Calculated properties

Compound & Space group & Case & Theory & Remark & Result & measured \\
\hline
tetragonal WRu$_{2}$Co & P4/mmm & - & r2SCAN & - & density of states within about 0.2 eV of the Fermi level 0.786 states/eV per atom; mean Fermi velocity 4.092 10⁵ m/s; shear modulus (Hill average) 169.1 GPa; Young's modulus (Hill average) 430.2 GPa; elastic constant C11 473.3 GPa; elastic constant C12 207.4 GPa & - \\
monoclinic TaNbO$_{5}$ & Pm & +1% axial strain in the [001] direction & MACE-MPA-0 (machine-learned potential) & - & volume 14.4 Å³ per atom & - \\
hexagonal AlBN$_{2}$ & P$\bar{6}$m2 & at 1 gigapascals & HSE06 & - & computed smallest direct gap 3.551 eV & - \\
tetragonal ordered Hf$_{0.5}$Zr$_{0.25}$Ti$_{0.25}$O$_{2}$ & I$\bar{4}$ & biaxially strained by +2.4% in the (100) plane & PBE & doubtful & hole mass (harmonic mean over directions) 2.044 m_e & - \\
tetragonal ordered Mg$_{0.5}$Hg$_{0.5}$I$_{2}$ & P$\bar{4}$m2 & - & PBE+D3(BJ) & - & electron effective mass 0.33 electron masses & - \\
GaTe & - & sheet & PBEsol+D3 & - & electron effective mass 0.26 electron masses & - \\
GaB5N5As & P3m1 & on the lattice of GaB5N5P & r2SCAN & - & density of states within about 0.4 eV of the Fermi level 0.272 states/eV per atom & - \\
hexagonal silicon carbide & P$\bar{6}$m2 & -1% axial strain in the [1$\bar{1}$00] direction & PBEsol & doubtful & hole mass (harmonic mean over directions) 0.724 m_e & unstrained SiC (4H, P63mc): hole mass = 1 m_e (300 K) \\
monoclinic LiAg$_{5}$Sn$_{2}$ & Pm & - & PET-MAD-S 1.6 (machine-learned potential) & - & shear modulus (Hill average) 22.86 GPa; Young's modulus (Hill average) 61.65 GPa & - \\
hexagonal ordered In$_{0.25}$Sc$_{0.75}$N & P$\bar{6}$m2 & [11$\bar{2}$0], [0001] shear strain component = +2.25% & r2SCAN+D3(BJ) & - & electron effective mass 0.29 electron masses & - \\
Co5PdNi4 & P3m1 & -0.75% biaxial strain in the (0001) plane & PBEsol & - & magnetic moment 1.12 μB per atom & - \\
B2 nickel monosilicide & Pm$\bar{3}$m & - & GFN1-xTB (tight binding) & - & volume 13.0 Å³ per atom & NiSi (Pnma): volume = 12.09 Å³/atom (diffraction) \\